Simulation summary

Q: What does GGA-PBE give for Li substituting for Cu in La2CuO4 (Cmce) (1 in 4)?
A: The substitution energy is -2.74 eV.

Q: What does PET-OMAD-S (machine-learned potential) give for the (11-20) face of niobium hemicarbide (Nb2C) (P-3m1) (4.7-Å-thick slab)?
A: The surface energy is 3.01 J/m².

Task: estimate the rSCAN result for a free-standing 2D crystal of alpha-germanium(II) selenide (Pnma) (4 monolayers).
Answer: ionization potential 4.86 eV
When GeSe (orthorhombic (GeS-type, Pnma)) is measured, the ionisation energy is 5.47 eV (photoemission).

Task: estimate the optB88-vdW result for Si9C8N (Cm) (close pair) (remark: doubtful: it includes the strain energy of another functional's geometry).
Answer: interaction energy of the pair (negative for attraction) 0.130 eV

Q: What does HSE06 give for SnSi5(010) surface (Imm2) (hydrogen-terminated film, 5.9 Å thick)?
A: The electron affinity is 2.93 eV.

Q: What does PET-MAD-S 1.6 (machine-learned potential) give for an As_Si center in CaF2-type cobalt disilicide (on 1 of 16 sublattice sites)?
A: The substitution energy is 0.54 eV.

Task: estimate the GGA-PBEsol result for a Cl_O center (next to 2 P) in zirconium(IV) pyrophosphate (ZrP2O7) (Pa-3) (on 1 of 28 sublattice sites) (remark: doubtful: it includes the strain energy of another functional's geometry).
Answer: substitution energy 5.36 eV

Task: estimate the r2SCAN+rVV10 result for PtPdTe2S2 (Pm).
Answer: density of states within about 0.4 eV of the Fermi level 0.330 states/eV per atom

Q: What does HSE06@PBE give for N substituting for O (6-fold site) in A-type Y2O3 (P-3m1) (under +1% of biaxial strain in the (0001) plane, 1 in 18)?
A: The calculated widest gap near the Fermi level is 2.745 eV, the calculated gap between filled and empty levels is 1.615 eV, the net spin moment of the cell is 1 μB and the largest spin moment on one atom is 0.261 μB.
Experimentally, undoped Y2O3 (Ia-3) has a band gap of 5.6 eV (approximate).

Task: estimate the LDA result for a Ru_Ta center in TaNbO5 (Pm) (1 in every 4, with +2.4% equibiaxial strain parallel to (001) in the ordered crystal's frame) (remark: doubtful: it includes the strain energy of another functional's geometry).
Answer: substitution energy 7.83 eV

Q: What does r²SCAN give for TlBS3(010) surface (P21/c) (5.9-Å-thick slab)?
A: The mean distance to the nearest neighbour is 2.147 Å, the distance between the film's outermost nuclei is 3.692 Å and the shortest distance between two atoms is 1.904 Å.

Q: What does WC give for wurtzite indium monoantimonide(10-10) surface (11.9-Å-thick slab)?
A: The ionization potential is 4.45 eV.
Experiment gives InSb (F-43m) an ionisation energy of 4.77 eV (photothreshold).

Task: estimate the PET-OMAD-S (machine-learned potential) result for a neutral V_Ta center (site 1 of 3) in Ta2NbC3 (P-6m2) (36-atom supercell, referenced to the pure elements).
Answer: formation energy 5.35 eV

Task: estimate the PBE+D3(BJ) result for Sb4SeTe5(010) surface (C2/m) (4.2-Å-thick slab).
Answer: ionization potential 4.53 eV

Q: What does r²SCAN give for In substituting for Pb (site 2 of 2) in Pb4SnTe5 (R-3m) (8.33% In)?
A: The calculated widest gap near the Fermi level is 0.447 eV and the calculated gap between filled and empty levels is 0.000 eV.
When Pb0.8Sn0.2Te (alloy, Fm-3m) is measured, the band gap is 0.21 eV (300 K, p-type, electrolyte contact, near-surface region, capacitance-voltage extrapolation).

Task: estimate the LDA (VWN) result for a free-standing 2D crystal of MoSSe (P63mc) (2 monolayers).
Answer: calculated band gap 0.85 eV
Measurements on MoSSe (P3m1) find an optical gap of 1.78 eV (film, 1 layer, 0 K, photoluminescence of the neutral exciton).

Task: estimate the PET-OMAD-S (machine-learned potential) result for Cd2Sn2As3P (C2).
Answer: volume 27.2 Å³ per atom

Task: estimate the HSE06 result for HfTiZr2O8 (P-1).
Answer: calculated band gap 4.04 eV

Q: What does PBE+D3(BJ) give for a neutral V_Ag center (next to 8 Li and 4 Sb) in Ag2Li4BiSb (P4/nmm) (calculated in a cell of 32 atoms) (remark: doubtful)?
A: The density of states within about 0.4 eV of the Fermi level is 0.185 states/eV per atom.

Task: estimate the GGA-PBEsol result for body-centered tetragonal zinc monoxide(100) surface (5.5-Å-thick slab).
Answer: surface energy 0.62 J/m²

Task: estimate the PBE+D3(BJ) result for a free-standing 2D crystal of 2H-niobium(IV) sulfide (2 monolayers).
Answer: cleavage energy 0.55 J/m²

Q: What does GGA-PBEsol give for K3Li (Fm-3m)?
A: The density is 0.937 g/cm³, the mean distance to the nearest neighbour is 4.151 Å, the lattice constant a is 9.586 Å, the mean distance from K to its 8 nearest neighbours is 4.151 Å and the mean distance from Li to its 8 nearest neighbours is 4.151 Å.

Q: What does GGA-PBEsol give for the (10-10) surface of CsCdBr3 (P63/mmc) (13.2 Å film)?
A: The surface energy is 0.08 J/m².

Task: estimate the MACE-MPA-0 (machine-learned potential) result for a neutral Si_Co center (site 2 of 2) in Co3NiSi8 (I4/mmm) (24-atom supercell, referenced to the pure elements).
Answer: formation energy 3.19 eV